Benchmark for MgNi3B2 (P6422)

Lattice constant a: calculated: PBE 4.877 Å | measured: 4.88 Å (X-ray diffraction); 4.88 Å (powder X-ray diffraction)
Lattice constant c: calculated: PBE 8.739 Å | measured: 8.788 Å (powder X-ray diffraction); 8.787 Å (X-ray diffraction)